Computed values

| Formula | Symmetry | Case | Method | Result | expt. |
|---|---|---|---|---|---|
| ordered Mg0.25Zn0.75Se0.5Te0.5 | #8 | P on the Te site (next to 2 Mg and 2 Zn), doped with 8.33% phosphorus | r²SCAN | a-axis lattice constant 14.05 Å; cell length b 4.163 Å; length of lattice vector c 7.287 Å; avg. dopant–NN distance (4 neighbors) 2.376 Å; volume change per atom -1.609 % | - |
| Au1 Mo1 Ti2 | #123 | - | r²SCAN | a-axis lattice constant 3.227 Å; length of lattice vector c 6.239 Å | - |
| Ba2PtZn2 | C2/m | Pd substituting for Pt, 1 in 6 | r²SCAN | a-axis lattice constant 12.13 Å; cell length b 4.378 Å; length of lattice vector c 12.29 Å; avg. dopant–NN distance (3 neighbors) 2.592 Å; volume change per atom 0.203 % | - |
| Ag6 O8 S1 Si1 | #141 | Hg on the Ag site (5-fold site), 1 of 12 replaced | r²SCAN | a-axis lattice constant 6.954 Å; length of lattice vector c 18.15 Å; avg. dopant–NN distance (2 neighbors) 2.254 Å; volume change per atom 1.141 % | - |
| Ge2 Nb3 Si1 Ti3 | #157 | - | r²SCAN | a-axis lattice constant 6.839 Å; length of lattice vector c 3.606 Å | - |
| ordered RuGe0.125Si0.875 | #123 | - | r²SCAN | a-axis lattice constant 4.133 Å; length of lattice vector c 11.72 Å | - |
| Bi1 Ca2 O6 Sb1 | #146 | Sn on the Bi site, 1 of 4 replaced | r²SCAN | a-axis lattice constant 5.721 Å; length of lattice vector c 14.85 Å; avg. dopant–NN distance (6 neighbors) 2.296 Å; volume change per atom -1.279 % | - |
| Al2 Co1 O8 Te1 | #65 | - | r²SCAN | a-axis lattice constant 6.136 Å; cell length b 6.355 Å; length of lattice vector c 5.802 Å; calculated density 5.409 g/cm3; ⟨d_NN⟩ 1.876 Å; smallest interatomic separation 1.837 Å | - |
| BaTlSb | P63mc | - | HSE06 | a-axis lattice constant 4.910 Å; length of lattice vector c 11.19 Å; calculated density 6.589 g/cm3; ⟨d_NN⟩ 3.236 Å; smallest interatomic separation 3.137 Å | - |
| Al1 Ga1 Mg1 Se3 Te1 | #1 | - | HSE06 | a-axis lattice constant 5.836 Å; cell length b 5.951 Å; length of lattice vector c 6.791 Å; calculated density 4.226 g/cm3; ⟨d_NN⟩ 2.460 Å; mean nearest-neighbour (NN) distance of selenium for a coordination number of 3 2.475 Å | - |
| GaAl5P4As2 | Cm | Ge substituting for P (site 4 of 4), 1 in 12 | r²SCAN | a-axis lattice constant 14.57 Å; cell length b 3.917 Å; length of lattice vector c 9.375 Å; avg. dopant–NN distance (4 neighbors) 2.436 Å; volume change per atom 0.879 % | - |
| AgGaTe2 | R3m | Sb substituting for Te (next to 1 Ag and 3 Ga), 1 in 14 | r²SCAN | a-axis lattice constant 4.433 Å; length of lattice vector c 21.87 Å; avg. dopant–NN distance (4 neighbors) 2.703 Å; volume change per atom -0.916 % | - |
| manganese aluminum boride MAB phase | - | Cr on the Al site, 1 of 5 replaced | r²SCAN | a-axis lattice constant 2.855 Å; cell length b 11.18 Å; length of lattice vector c 2.821 Å; avg. dopant–NN distance (2 neighbors) 2.267 Å; volume change per atom 1.054 % | - |
| USb2 (uranium diantimonide) | #129 | - | PBEsol | a-axis lattice constant 4.254 Å; length of lattice vector c 8.510 Å | a = 4.272, c = 8.741 Å (diffraction) |
| tetragonal lead(II,IV) oxide | - | In on the Pb site (6-fold site), 1 of 12 replaced | r²SCAN | a-axis lattice constant 8.832 Å; length of lattice vector c 6.621 Å; avg. dopant–NN distance (6 neighbors) 2.186 Å; volume change per atom -1.719 % | - |
| Br2 Cl4 Hf1 Tl2 | #12 | - | PBEsol | a-axis lattice constant 12.59 Å; cell length b 6.967 Å; length of lattice vector c 7.137 Å; calculated density 5.721 g/cm3; ⟨d_NN⟩ 2.660 Å; lattice parameter β (conventional cell) 124.5 degrees | - |
| I6 In2 K1 Y1 | #146 | S on the I site (2-fold site), 1 of 18 replaced | HSE06 | a-axis lattice constant 8.627 Å; length of lattice vector c 22.59 Å; mean nearest-neighbor distance d_NN of the dopant site 2.503 Å; volume change per atom -3.116 % | - |
| ordered Sc0.5In0.25Ga0.25N | #47 | - | r²SCAN | a-axis lattice constant 3.144 Å; cell length b 4.529 Å; length of lattice vector c 6.324 Å | - |
| calcite-type ferric borate | #167 | - | PBEsol | a-axis lattice constant 4.609 Å; length of lattice vector c 14.35 Å | a = 4.626, c = 14.496 Å (calcite structure) |
| CeRhIn5 | P4/mmm | Co substituting for Rh, 1 in 4 | PBEsol | a-axis lattice constant 4.610 Å; length of lattice vector c 7.429 Å; avg. dopant–NN distance (8 neighbors) 2.689 Å; volume change per atom -0.869 % | - |
| As7 Ga6 In1 | #44 | Si on the As site (site 4 of 4), 1 of 14 replaced | r²SCAN | a-axis lattice constant 4.035 Å; cell length b 28.42 Å; length of lattice vector c 5.724 Å; avg. dopant–NN distance (4 neighbors) 2.397 Å; volume change per atom -0.252 % | - |
| ordered FrZn0.5Cd0.5As | #38 | - | PBEsol | a-axis lattice constant 11.76 Å; cell length b 4.423 Å; length of lattice vector c 7.617 Å; calculated density 6.486 g/cm3; ⟨d_NN⟩ 2.978 Å; mean nearest-neighbour (NN) distance of arsenic for a coordination number of 3 2.546 Å | - |
| Ir3 Ru3 W2 | #187 | Hf on the W site (site 1 of 2), 1 of 6 replaced | r²SCAN | a-axis lattice constant 5.493 Å; length of lattice vector c 4.399 Å; avg. dopant–NN distance (12 neighbors) 2.767 Å; volume change per atom 1.152 % | - |
| YNiO3 | R-3c | - | r²SCAN | a-axis lattice constant 5.380 Å; length of lattice vector c 12.45 Å | - |